Computed values

Experiment gives unstrained AuNb3 (Pm-3n) a volume of 17.66 Å³/atom (diffraction).
Task: estimate the DFT (PBEsol) result for A15 AuNb3 (biaxial ε∥ = -1.5%, (111) plane).
Answer: volume 17.1 Å³/atom

Task: estimate the r2SCAN+D3(BJ) result for BiS2 (space group C2/m, monoclinic) (under an applied pressure of 1 GPa).
Answer: computed smallest direct gap 1.583 eV

Task: estimate the r2SCAN meta-GGA result for In4CuNi5 (space group P4/mmm, tetragonal).
Answer: energy of formation -0.08 eV/atom

Q: What does r2SCAN meta-GGA give for Mo2Ti3C2N3 (space group R3m, rhombohedral) (under an applied pressure of 16 GPa)?
A: The change in volume is -4.686 %.

Q: What does r2SCAN meta-GGA give for La8Pd2Se2S3O (space group C2/m) (at 3 GPa)?
A: The longest distance from Se to its first shell of neighbours is 3.136 Å and the change in volume is -3.663 %.

Task: estimate the HSEsol result for Mn3LaO4 (space group Pm-3n, cubic).
Answer: net moment 1.75 μB/atom

Q: What does r2SCAN+rVV10 give for TaPt2S6 (space group C2/m, monoclinic)?
A: The density is 7.026 g/cm³, the mean distance to the nearest neighbour is 2.401 Å, the lattice constant b is 3.506 Å and the mean distance from the Pt site to its 6 nearest neighbours is 2.400 Å.

Task: estimate the rev-vdW-DF2 result for Pt2Ta2HfS10 (space group C2/m, monoclinic) (under an applied pressure of 3 GPa).
Answer: volume 18.7 Å³/atom

Task: estimate the r2SCAN meta-GGA result for Al7PAs6 (space group R3m, rhombohedral) (biaxial ε∥ = +2%, (0001) plane).
Answer: mean electron mass 0.33 m_e

Experiment gives CO2 (alpha-CO2 (cubic), Pa-3) a highest zone-centre phonon of 2344 cm⁻¹ (film, 65 K, infrared transmission spectroscopy).
Q: What does DFT-LDA give for CO2 (space group P42/mnm, tetragonal) (under an applied pressure of 6 GPa) (remark: without LO-TO splitting)?
A: The top optical phonon is 2451 cm-1.

Q: What does MACE-MPA-0+D3(BJ) (machine-learned potential) give for La2AsN (space group Imma)?
A: The volume is 23.2 Å³/atom.

Task: estimate the HISS result for Pd6Sc3Lu2Y (space group Immm, orthorhombic) (+1% axial strain along [001] at fixed cross-section).
Answer: computed band gap 0.00 eV

Task: estimate the HSE12 result for MgSc2O (space group R-3m).
Answer: elastic Debye temperature 520.8 K

Task: estimate the DFT (PBEsol) result for Ni5V (space group C2/m, monoclinic) (in the TiNi5 lattice).
Answer: density of states within about 0.2 eV of the Fermi level 1.087 states/eV per atom

Q: What does HSE06 hybrid DFT give for In3Co4Mn (space group R-3m, rhombohedral)?
A: The net moment is 1.24 μB/atom.

Q: What does r2SCAN+SOC give for Ti2PtSiGe (space group I4/m) (remark: doubtful: it includes the strain energy of another functional's geometry)?
A: The energy of formation is -0.81 eV/atom.

Task: estimate the DFT (PBEsol) result for Ca4As2HBr (space group R3m, rhombohedral) (R3m ordered phase, 30% dissimilar pairs) (remark: doubtful: the cell's symmetry or starting geometry may have kept it from a lower structure).
Answer: computed band gap 0.00 eV

Measurements on CaSiO3 (P-1) at ambient pressure find a volume of 12.56 Å³/atom (diffraction).
Task: estimate the AM05 result for davemaoite (CaSiO3) (space group Pm-3m, cubic) (under an applied pressure of 6 GPa).
Answer: volume 9.0 Å³/atom

Q: What does r2SCAN meta-GGA give for C5H6O2 (space group P21/c, monoclinic) (under an applied pressure of 3 GPa)?
A: The computed smallest direct gap is 2.903 eV.

Task: estimate the BLYP result for Ti2LaBaO6 (space group P4/mmm, tetragonal) (remark: doubtful: it includes the strain energy of another functional's geometry).
Answer: energy of formation -3.50 eV/atom

Q: What does DFT-LDA give for monoclinic benzene (C6H6) (space group P21/c) (remark: without LO-TO splitting)?
A: The top optical phonon is 3066 cm-1.

Q: What does DFT (PBEsol) give for Ni7Pd2Fe2Mn (space group Pmm2, orthorhombic) (biaxial ε∥ = +1.5%, (001) plane)?
A: The lattice constant a is 3.636 Å, the lattice constant b is 3.649 Å, the lattice constant c is 10.52 Å, the density is 9.406 g/cm³, the mean distance to the nearest neighbour is 2.491 Å and the shortest distance from Pd to its first shell of neighbours is 2.546 Å.

Q: What does MACE-MPA-0 (machine-learned potential) give for Ti2NiS4 (space group C2/m, monoclinic)?
A: The volume is 16.2 Å³/atom.

Task: estimate the MACE-MPA-0 (machine-learned potential) result for FeRh4ZnIn2 (space group P4/mmm).
Answer: volume 15.4 Å³/atom

Q: What does r2SCAN meta-GGA give for PtAuO2 (space group P2/m) (-1% uniaxial strain along [001])?
A: The volume is 14.1 Å³/atom.

Q: What does Stillinger-Weber (force field) give for Zn3Hg2Se3Te2 (space group R3m, rhombohedral)?
A: The elastic constant C44 is 18.18 GPa, the Poisson's ratio (Hill average) is 0.340, the longitudinal speed of sound in a polycrystal is 3.589 km/s, the transverse speed of sound in a polycrystal is 1.769 km/s and the elastic Debye temperature is 197.5 K.

Task: estimate the DFT (PBEsol) result for SnGd3O (space group Pm-3m, cubic).
Answer: net moment 4.25 μB/atom

Task: estimate the DFT (PBEsol) result for Sc2InTe (space group P63/mmc).
Answer: energy of formation -0.72 eV/atom

Task: estimate the r2SCAN meta-GGA result for NiHf8 (space group I4/mmm, tetragonal).
Answer: energy of formation 0.11 eV/atom

Q: What does PET-MAD-S 1.6 (machine-learned potential) give for PbAg8 (space group I4/mmm, tetragonal)?
A: The elastic constant C44 is 29.61 GPa, the Poisson's ratio (Hill average) is 0.378, the longitudinal speed of sound in a polycrystal is 3.116 km/s, the transverse speed of sound in a polycrystal is 1.381 km/s and the elastic Debye temperature is 175.2 K.

Q: What does MACE-MPA-0 (machine-learned potential) give for In4Fe3Mn (space group P4/mmm, tetragonal)?
A: The bulk modulus is 91 GPa.

Q: What does DFT (PBEsol) give for Ag6Ti2HfMg3 (space group Cmmm, orthorhombic) (uniaxially strained by -1% along [100])?
A: The computed band gap is 0.00 eV.